First-principles data

We ran r²SCAN on the (100) surface of Ca2Ni2Ga3 (C2/m) (4.5 Å film) and found that its work function Φ is 2.59 eV.
When the Nb4GaGe(101) surface (P4/mcc) (10.0 Å thick) is calculated with PET-OMAD-S (machine-learned potential), the surface energy is 2.20 J/m2.
When PdAu3 (P63/mmc) is calculated with AM05 (remark: doubtful: it includes the strain energy of another functional's geometry), the E_form is -0.04 eV per atom. Experimentally, PdAu3 (alloy, Fm-3m) has a formation enthalpy of -32 kJ/mol, or -0.082 eV/atom (298 K, direct reaction calorimetry).
We ran GGA-PBEsol on Ir5Ni (P4/mmm) and found that its average volume per atom is 13.5 Å3/atom.
When a neutral magnesium-on-tellurium antisite (Mg_Te) in Mg2TeO5 (C2/c) (vs. pure elements, 48 atoms/cell) is calculated with TM (remark: doubtful: it includes the strain energy of another functional's geometry), the E_form is 3.38 eV.
When a neutral indium vacancy (V_In) (site 2 of 2) in Au15AgIn4 (P4/mmm) (vs. pure elements, 40 atoms/cell) is calculated with r²SCAN, the E_form is 0.75 eV.
When VNi2Ga (I4/mmm) is calculated with HSEsol, the near-Fermi-level density of states (DOS, window half-width ≈ 0.2 eV) is 0.444 states/eV per atom and the average Fermi velocity is 4.033 10⁵ m/s.
When a calcium dopant on a barium site (Ca_Ba) in Ba2WInO6 (Fm-3m) (substitution level 1/8) is calculated with SG4 (remark: doubtful: it includes the strain energy of another functional's geometry), the substitution energy is 0.93 eV.
We ran GGA-PBEsol on Si3Ge2Sn (Pm) and found that its computed ε(lowest unoccupied) − ε(highest occupied) is 0.000 eV.
We ran r²SCAN on a calcium dopant on a titanium site (Ca_Ti) (3-fold site) in 413 MAX phase Ti4AlN3 (doped with 12.5% calcium) (remark: doubtful: the moment doesn't fit the electron count, so bands are partly filled on this k-mesh) and found that its net magnetic moment of the simulation cell (spin only) is 0.765 Bohr magnetons and its highest spin magnetic moment among all atomic sites is 0.199 Bohr magnetons.
When the (110) surface of WIr2Ga (P4/mmm) (4.0 Å film) is calculated with r2SCAN+SOC, the near-Fermi-level density of states (DOS, window half-width ≈ 0.2 eV) is 0.924 states/eV per atom.
When SnAu2F8 (P-1) is calculated with SevenNet-l3i5+D3(BJ) (machine-learned potential), the Hill-averaged shear modulus G_H is 7.16 GPa, the VRH-averaged elastic modulus E is 19.33 GPa and the VRH Poisson's ratio is 0.350.
We ran GGA-PBEsol on CeAu4ZnGa (I-4m2) and found that its net magnetization is 0.08 μB per atom.
We ran HSE on Zn substituting for Fe in CaFeNiSi2 (I-4m2) (1 in 5) and found that its substitution energy is -0.33 eV.
When VCo3Ni4 (I4/mmm) is calculated with MACE-MPA-0 (machine-learned potential) (remark: without LO-TO splitting), the ω_max(Γ) is 260 1/cm.
When the BaAsF(001) surface (Cmcm) (8.7 Å thick) is calculated with r²SCAN (remark: doubtful), the near-Fermi-level density of states (DOS, window half-width ≈ 0.2 eV) is 0.277 states/eV per atom.